DFT results

Compound	Space group	Method	Cell volume per atom [Å³/atom]	measured
CaAgPb₂	P4/nmm, tetragonal	PBEsol	26	-
Sr₃CaAu₂P₂	Cm, monoclinic	r2SCAN	31	-
TiPt₂Al	P4/mmm, tetragonal	r2SCAN	15	-
W₅RuPt₄	P4/mmm, tetragonal	PBEsol	15	-
TaW₄Al₆	Amm2, orthorhombic	PBEsol	15	-
Cu4Cd2SiGeSe4Te4	P1	PBEsol	25	-
Y₅Cu₄Al	P4/mmm, tetragonal	MACE-MPA-0 (machine-learned potential)	22	-
WAu₅ZnPd	Fmm2, orthorhombic	r2SCAN	17	-
Ru2InPb3	Fmmm	PET-OMAD-S (machine-learned potential)	23	-
K₃HSe₂O₈	C2/m, monoclinic	r2SCAN	15	K3HSe2O8 (C2/c): volume 15.53 Å³/atom (diffraction)
Ag₂HgSnSeSTe₂	Cm, monoclinic	PBEsol	29	-
CdZn3S3Se	Cm	PBEsol	21	-